First-principles data

Ni$_{4}$AuAl$_{3}$ in P4/mmm, No. 123 | OFR2 | DOS near E$_{F}$ (about ±0.2 eV): 0.472 states/eV per atom
Hf$_{3}$NbC$_{4}$ in Pm$\bar{3}$m, No. 221 | PET-OMAD-S (machine-learned potential) | lowest optical phonon frequency at Γ (imaginary shown as negative): 145.5 cm⁻¹
TaP2 in C2/m | DFT-HSE06 | calculated energy band gap: 0.00 eV
SbAl$_{3}$As$_{4}$ in P3m1, No. 156 | DFT-r2SCAN | calculated energy band gap: 0.00 eV
CoNiAgIr in Pmm2, No. 25, lattice fixed to that of CoNiAgCu | r²SCAN+rVV10 | DOS near E$_{F}$ (about ±0.2 eV): 0.944 states/eV per atom | average Fermi velocity: 3.248 10⁵ m/s | spin polarization near E$_{F}$: -49.93 % | maximum local spin moment: 2.062 μ_B
hexagonal calcium dihydride, P63/mmc before relaxation | DFT-PBEsol | Voigt–Reuss–Hill shear modulus: 36.58 GPa | Young's modulus (Voigt–Reuss–Hill average): 89.23 GPa | ΔE relative to Pnma: 43.15 meV/atom | Hill-averaged Poisson ratio: 0.220 | polycrystalline longitudinal elastic wave velocity v$_{l}$: 6.841 km s⁻¹
rhombohedral perovskite lanthanum gallium oxide, uniaxially strained by +3.6% along [1$\bar{1}$00] | HSE06+BSE | index of refraction n at a wavelength of 589 nm accounting for electron-hole attraction: 2.194
MgCd2HgO4 in Cmmm | WC | Voigt–Reuss–Hill shear modulus: 41.13 GPa | Young's modulus (Voigt–Reuss–Hill average): 112.6 GPa | largest normal-mode wavenumber at the simulation cell's Brillouin-zone center: 471.3 cm⁻¹ | Hill-averaged Poisson ratio: 0.369 | polycrystalline longitudinal elastic wave velocity v$_{l}$: 4.810 km s⁻¹ | transverse sound velocity v$_{t}$ of the polycrystalline aggregate: 2.194 km s⁻¹
HfWGa in Imma, No. 74 | BLYP | calculated energy band gap: 0.00 eV
B$_{4}$AsBi$_{3}$ in I$\bar{4}$2m, No. 121 | PET-OMAD-S (machine-learned potential) | bulk elastic modulus: 87 GPa
Cd$_{3}$SbBr$_{2}$Cl in Pm, No. 6 | DFT-HSE06 | density: 3.998 g/cm³ | ⟨d$_{NN}$⟩: 2.652 Å | unit-cell edge length a: 7.510 Å | b: 4.713 Å | lattice angle β of the conventional cell: 92.88 deg | average distance d$_{avg}$ from Br to the 2 nearest atoms: 2.813 Å
Pd$_{6}$Ge$_{2}$Si in P$\bar{6}$, No. 174 | DFT-r2SCAN | DOS near E$_{F}$ (about ±0.2 eV): 0.203 states/eV per atom
Ti$_{2}$PtAl$_{3}$ in Cmmm, No. 65 | PET-OMat-S (machine-learned potential) | lowest optical phonon frequency at Γ (imaginary shown as negative): 104.6 cm⁻¹
MgMnCr$_{4}$Se$_{8}$ in F$\bar{4}$3m, No. 216 | DFT-PBEsol | ΔE$_{f}$: -0.55 eV atom⁻¹
SiO2 in P21, at 8 GPa | PET-OMat-S (machine-learned potential) | mean atomic volume: 12.4 A^3/atom [measured: SiO2 (P3121) at ambient pressure: volume = 12.56 Å³/atom (diffraction)]
ordered ZnSiP$_{1.5}$Sb$_{0.5}$ in C2, No. 5, lattice fixed to that of Cd$_{2}$Si$_{2}$P$_{3}$Sb | DFT-PBEsol | calculated E$_{g}$ (direct): 0.671 eV
CsRbHOCl in P1, No. 1, -0.75% biaxial strain parallel to (001) | DFT-HSE06 | calculated E$_{g}$ (direct): 4.760 eV
Y4Al2O in I4/mmm | DFT-r2SCAN | calculated energy band gap: 0.00 eV
L10 VIr in P4/mmm, No. 123 | DFT (LDA) | mean atomic volume: 13.2 A^3/atom [measured: volume = 14.00 Å³/atom (diffraction)]
InHOS in P2$_{1}$/m, No. 11 | DFT-PBEsol | static relative permittivity: 9.5
ScAgSSe in R3m, No. 160 | DFT-PBEsol | CBM effective mass: 0.67 m_e
Li$_{4}$BaBi$_{2}$ in R$\bar{3}$m, No. 166 | r²SCANh | calculated energy band gap: 1.13 eV
Mg$_{2}$La$_{3}$Sn in Cmmm, No. 65 | HISS | DOS near E$_{F}$ (about ±0.2 eV): 0.772 states/eV per atom
WNi$_{3}$ in Pm$\bar{3}$n, No. 223 | DFT-PBEsol | bulk elastic modulus: 270 GPa
LaInSe2 in Pmn21 | optB88-vdW (remark: doubtful: it includes the strain energy of another functional's geometry) | ΔE$_{f}$: -1.41 eV atom⁻¹
Sr2TiPbO6 in Fm-3m | DFT (LDA) | one-third of the trace of the high-frequency dielectric tensor: 5.578 | orientationally averaged refractive index in the long-wavelength limit: 2.362 | birefringence n$_{∥}$ − n$_{⊥}$ relative to the optic axis: 0.000
InGa$_{3}$Al$_{2}$N$_{6}$ in P$\bar{4}$m2, No. 115 | PET-OMAD-S (machine-learned potential) | ΔE$_{f}$: -0.77 eV atom⁻¹
VPd$_{2}$Au in Fmmm, No. 69 | DFT-PBEsol | polycrystalline longitudinal elastic wave velocity v$_{l}$: 4.881 km s⁻¹ | transverse sound velocity v$_{t}$ of the polycrystalline aggregate: 2.537 km s⁻¹ | θ$_{D}$ from elastic constants: 344.9 K
K2NaGaI4 in P2/m | DFT-PBEsol | static relative permittivity: 9.3
Ti$_{3}$Ir$_{2}$Pd in P4/mmm, No. 123 | DFT-r2SCAN | ρλ along the c-axis: 13.93 10⁻¹⁶ Ω m²
PtMn in P4/mmm, No. 123, uniaxially strained by -0.8% along [001] | DFT-PBEsol | magnetic moment per atom: 0.00 μB per atom
Pb$_{4}$SnS$_{3}$Se$_{2}$ in I4mm, No. 107 | DFT-r2SCAN (remark: without LO-TO splitting) | ω$_{max}$(Γ): 221 cm⁻¹